{"formula": "Cs2SnI6", "sg": "Fm-3m", "xc": "revPBE", "ΔEf [eV atom⁻¹]": -0.92}
{"formula": "laurite (RuS2)", "xc": "rev-vdW-DF2", "ΔEf [eV atom⁻¹]": -0.66, "lab value": "formation enthalpy = -49.2 kcal/mol, or -0.711 eV/atom (298 K)"}
{"formula": "brownmillerite-type Fe2Ca2O5", "xc": "MS2", "ΔEf [eV atom⁻¹]": -2.18, "lab value": "formation enthalpy = -2124.2 kJ/mol (298 K)"}
{"formula": "hexagonal AlCe3", "xc": "GGA-PBEsol", "ΔEf [eV atom⁻¹]": -0.12, "lab value": "formation enthalpy = -22 kcal/mol (298 K)"}
{"formula": "strontianite (SrCO3)", "xc": "GGA-PBE", "ΔEf [eV atom⁻¹]": -2.29, "lab value": "formation enthalpy = -1220.1 kJ/mol (298 K)"}
{"formula": "AlSmO3 perovskite", "xc": "vdW-DF3-opt2", "ΔEf [eV atom⁻¹]": -3.55, "lab value": "formation enthalpy = -1790 kJ/mol (perovskite, 298 K)"}
{"formula": "Na2In2GeSe6", "sg": "Cc", "xc": "vdW-DF2", "ΔEf [eV atom⁻¹]": -0.70}
{"formula": "Cs2HfF6", "sg": "P-3m1", "xc": "r2SCAN-L", "ΔEf [eV atom⁻¹]": -3.58}
{"formula": "C15 Pt2Pr", "xc": "r²SCAN", "ΔEf [eV atom⁻¹]": -1.11}
{"formula": "LiInS2", "sg": "Pna21", "xc": "r2SCANh", "ΔEf [eV atom⁻¹]": -1.16}
{"formula": "Pd2Al", "sg": "Pnma", "xc": "PBE0", "ΔEf [eV atom⁻¹]": -1.00}
{"formula": "zinc-blende BP", "xc": "PET-OMATPES (a learned potential that was trained on r2SCAN), at its own relaxed structure and not DFT's", "ΔEf [eV atom⁻¹]": -0.50, "lab value": "formation enthalpy = -115 kJ/mol (give or take 0.024, from β-rhombohedral boron and white phosphorus, at 298 K, by fluorine combustion calorimetry)"}
{"formula": "Cr5Si3", "sg": "I4/mcm, #140", "xc": "AM05", "ΔEf [eV atom⁻¹]": -0.41, "lab value": "formation enthalpy = -50.5 kcal/mol, or -0.274 eV/atom (298 K)"}
{"formula": "trigonal NbLiO3", "xc": "HSE06+D3", "ΔEf [eV atom⁻¹]": -2.67, "lab value": "formation enthalpy = -1342 kJ/mol (rhombohedral, powder, 298 K, oxide melt solution calorimetry with thermochemical cycle)"}
{"formula": "CsCuZrS3", "sg": "Cmcm", "xc": "DFT-LDA", "ΔEf [eV atom⁻¹]": -1.39}
{"formula": "magnetoplumbite-type Fe12SrO19", "xc": "r2SCAN+D3", "remark": "D3 may have made this false", "ΔEf [eV atom⁻¹]": -1.80}
{"formula": "rock-salt AgBr", "sg": "Fm-3m, #225", "xc": "optB86b-vdW", "ΔEf [eV atom⁻¹]": -0.30, "lab value": "formation enthalpy = -100.4 kJ/mol (bromargyrite, 298 K)"}
{"formula": "Li2MoO6Te", "sg": "P2_1/c, #14", "xc": "r2SCANh", "ΔEf [eV atom⁻¹]": -1.91}
{"formula": "rock-salt SrTe", "xc": "vdW-DF3-opt2", "ΔEf [eV atom⁻¹]": -1.79}
{"formula": "B1 LaSb", "xc": "RPBE", "ΔEf [eV atom⁻¹]": -1.28, "lab value": "formation enthalpy = -261.1 kJ/mol, or -1.353 eV/atom (300 K, direct-reaction isoperibol calorimetry)"}
{"formula": "monoclinic WO3", "sg": "P2_1/c, #14", "xc": "B3LYP", "ΔEf [eV atom⁻¹]": -2.35, "lab value": "formation enthalpy = -842.7 kJ/mol (monoclinic, 298 K)"}
{"formula": "TaAgO3", "sg": "R3c, #161", "xc": "r2SCAN+rVV10, corrected for spin-orbit coupling", "ΔEf [eV atom⁻¹]": -2.27}
{"formula": "Pr2Te4O11", "sg": "C2/c, #15", "xc": "revPBE+D3", "ΔEf [eV atom⁻¹]": -1.77}
{"formula": "Sc2Cu2Sr3O5S2", "sg": "I4/mmm, #139", "xc": "DFT-LDA", "ΔEf [eV atom⁻¹]": -2.68}
{"formula": "Y3Ga5O12", "sg": "Ia-3d", "xc": "GGA-PBEsol", "ΔEf [eV atom⁻¹]": -2.64}
{"formula": "Tl3AsS4 fangite", "xc": "B3LYP", "remark": "it relaxed far from the starting structure", "ΔEf [eV atom⁻¹]": -0.40}
{"formula": "LiH", "sg": "Fm-3m, #225", "xc": "GGA-PBE", "ΔEf [eV atom⁻¹]": -0.42, "lab value": "formation enthalpy = -91 kJ/mol (300 K, NIST-JANAF thermochemical tables)"}
{"formula": "B2 ZrRu", "sg": "Pm-3m", "xc": "vdW-DF-cx", "ΔEf [eV atom⁻¹]": -0.65, "lab value": "formation enthalpy = -137 kJ/mol (calorimetry)"}
{"formula": "α-Sb2Te3", "xc": "HSE06, corrected for spin-orbit coupling", "ΔEf [eV atom⁻¹]": -0.11, "lab value": "formation enthalpy = -56.49 kJ/mol, or -0.1171 eV/atom (273 K, metal solution calorimetry)"}
{"formula": "chalcopyrite ZnGeAs2", "xc": "rVV10", "ΔEf [eV atom⁻¹]": -0.15, "lab value": "formation enthalpy = -73.2 kJ/mol"}
{"formula": "Cs4GeP4Se12", "sg": "Pca2_1, #29", "xc": "LAK", "ΔEf [eV atom⁻¹]": -0.67}
{"formula": "RhSi", "sg": "P2_1/c, #14", "xc": "BLYP", "ΔEf [eV atom⁻¹]": -0.56, "lab value": "RhSi (P213): formation enthalpy = -122.17 kJ/mol"}